ordered Mo0.5W0.5Se3 (#99) was studied in r2SCAN, where its formation enthalpy equals 0.1 eV per atom.
In8Ag (#139) was studied in PBEsol, where its formation enthalpy equals 0.0 eV per atom.
Within PBEsol, Ga6BAs7 (#160) is found to have a formation enthalpy of -0.2 eV per atom.
Within HSE06, SnCuAgTe3 (#11) (remark: doubtful: it includes the strain energy of another functional's geometry) is found to have a formation enthalpy of -0.1 eV per atom.
RaSnF6 (R-3) was studied in revTPSS, where its formation enthalpy equals -3.1 eV per atom.
BeCu2GeS4 (I-4) was studied in rSCAN (remark: doubtful: it includes the strain energy of another functional's geometry), where its formation enthalpy equals -0.6 eV per atom.
Within PBEsol, AlGaIn4As6 (#8) is found to have a formation enthalpy of -0.2 eV per atom.
C2N2Se3 (#62) was studied in HSE06+D3(BJ), where its formation enthalpy equals 0.5 eV per atom.
Within r2SCAN, Cd5CaSe6 (#12) is found to have a formation enthalpy of -0.9 eV per atom.
TaY2N3O (#71) was studied in HSE06, where its formation enthalpy equals -1.8 eV per atom.
AlCo2Sc2 (#71) was studied in PBEsol, where its formation enthalpy equals -0.5 eV per atom.
In6PAs2Sb3 (P1) was studied in PBEsol (remark: doubtful: it relaxed to a cell whose proportions differ from the given one's by over 8%), where its formation enthalpy equals -0.1 eV per atom.
Within PBEsol, PtHg7 (Fm-3m) is found to have a formation enthalpy of 0.1 eV per atom.
RhCoNi2Cu2 (Cm) was studied in PBEsol, where its formation enthalpy equals 0.1 eV per atom.
ordered HfTe0.75Se1.25 (#6) was studied in SevenNet-l3i5 (machine-learned potential), where its formation enthalpy equals -1.1 eV per atom.
Within LDA, Al3InNSb3 (#160) is found to have a formation enthalpy of -0.1 eV per atom.
Within HSE06, CoGa2S4 (cobalt thiogallate) (#164) (remark: doubtful: it includes the strain energy of another functional's geometry) is found to have a formation enthalpy of -0.7 eV per atom.
Within PET-OMat-S (machine-learned potential), HT-PtTiGe is found to have a formation enthalpy of -0.8 eV per atom.
Co7Ru5 (#156) was studied in PBEsol, where its formation enthalpy equals 0.1 eV per atom.
AuPtAs2 (#164) was studied in LDA, where its formation enthalpy equals 0.0 eV per atom.
CuAu-ordered copper indium sulfide was studied in LAK, where its formation enthalpy equals -0.8 eV per atom. When CuInS2 (I-42d) is measured, the formation enthalpy is -221.7 kJ/mol.
Sc5P4Se (Immm) was studied in LDA (remark: doubtful: it includes the strain energy of another functional's geometry), where its formation enthalpy equals -1.7 eV per atom.
Within PET-MAD-S 1.6 (machine-learned potential), AgY4Mg3 (#123) is found to have a formation enthalpy of -0.2 eV per atom.
PdCaS2O (#63) was studied in r²SCAN+D3(BJ)-ATM, where its formation enthalpy equals -1.1 eV per atom.
Within PET-OMat-S (machine-learned potential), ScTe3 (#63) (remark: doubtful: it includes the strain energy of another functional's geometry) is found to have a formation enthalpy of -0.7 eV per atom.
Within LDA, Pd8Hf (#139) is found to have a formation enthalpy of -0.5 eV per atom.
Ba3CaTe4 (P4/mmm) was studied in r2SCAN, where its formation enthalpy equals -2.0 eV per atom.
Within HSE06, Pb3ZnO4 (#38) is found to have a formation enthalpy of -0.9 eV per atom.
Within PET-OMat-S (machine-learned potential), SnNi2Sb (#38) is found to have a formation enthalpy of -0.1 eV per atom.
Ga5B3N7Sb (P3m1) was studied in r²SCAN+rVV10, where its formation enthalpy equals -0.4 eV per atom.
Within PBEsol, In4BSb2As3 (R3m) is found to have a formation enthalpy of 0.2 eV per atom.
Mo4Nb2Ti (#160) was studied in r2SCAN, where its formation enthalpy equals 0.3 eV per atom.